crystal & space group & case & measured & theory & remark & theoretical band gap [eV] \\
\hline
Sn2Zn2S3Se & P3m1 & - & - & PBEsol0 & - & 1.81 \\
BaPPd$_2$Sb & P4mm & +2% equibiaxial strain in (001) & - & DFT-PBEsol & - & 0.00 \\
GeRu$_2$Si & P2$_1$ & -0.75% axial strain in the [010] direction & unstrained RuSi0.5Ge0.5 (alloy, P213): band gap = 0.2 eV (electrical transport) & DFT-r2SCAN & - & 0.20 \\
Na2Ba2H3F3 & P-4m2 & at 12 GPa & - & PBEsol+D3(BJ) & - & 3.51 \\
Ga$_2$N$_3$Y & C2/c & in the unit cell of YSc$_2$N$_3$ & - & HSEsol & - & 1.70 \\
cubic CaTiO3 & Pm-3m & at 1.5 GPa & CaTiO3 (Pnma) at ambient pressure: band gap = 3.5 eV (powder) & GW (G0W0@PBE) & - & 3.44 \\
C$_3$GeSi$_4$ & Amm2 & -2% axial strain in the [001] direction & - & DFT-r2SCAN & - & 0.00 \\
PbSe & Cmcm & - & PbSe (phase not stated): band gap = 0.27 eV (300 K, direct, at L point) & HSE06@PBE & - & 1.13 \\
Ba$_2$O$_9$SrTi$_3$ & P4mm & - & - & DFT-HSE06 & - & 3.29 \\
BaGa2As2 & P21/c & +1.2% biaxial strain in the (001) plane & - & AM05 & - & 1.21 \\
Ag$_2$BaSe$_4$Sn & I222 & -1.5% axial strain in the [001] direction & unstrained Ag2BaSe4Sn (I222): band gap = 1.42 eV (298 K, diffuse reflectance) & DFT-PBE & - & 0.18 \\
Mn5Co3N2 & Pmm2 & +2.4% shear strain between [010] and [100] & - & DFT (LDA) & doubtful & 0.00 \\
Ag$_2$Ge$_2$O$_3$ & R$\bar{3}$m & - & - & HSE06@PBE & - & 2.04 \\
C$_2$MoSi & R3m & - & - & PW91 & - & 0.00 \\
NiRu$_3$ & Pmmm & +2% equibiaxial strain in (001) & - & LAK & - & 0.00 \\
Fe$_2$NiPt$_3$ & Pmm2 & in the unit cell of Mn$_3$Fe$_2$Ni & - & DFT-r2SCAN & - & 0.00 \\
RuCo2NiSi8 & R3m & -2% biaxial strain in the (10-10) plane & - & LAK & - & 0.00 \\
Ta & Im-3m & +0.8% uniaxial strain along [110] & unstrained Ta (Im-3m): band gap = 0 eV (a metal, no gap) & DFT-r2SCAN & - & 0.00 \\
Si$_6$Ta$_2$Ti & C222 & - & - & LAK & - & 0.00 \\
hexagonal neodymium phosphate & - & - & - & PBE0 & - & 6.35 \\
ZrSnHf2Si4O16 & Immm & -1.2% biaxial strain in the (001) plane & - & DFT-PBE & - & 2.21 \\
CuFeIr$_4$Se$_8$ & F$\bar{4}$3m & +0.5% axial strain in the [001] direction & - & DFT-PBE & not the ground state & 0.00 \\
O$_2$SnZn & P4mm & at 4 GPa & - & DFT (LDA) & - & 0.62 \\
boron nitride & Fmm2 & at 2 GPa & BN (phase not stated) at ambient pressure: band gap = 6.4 eV (300 K, indirect) & DFT-HSE06 & - & 4.32 \\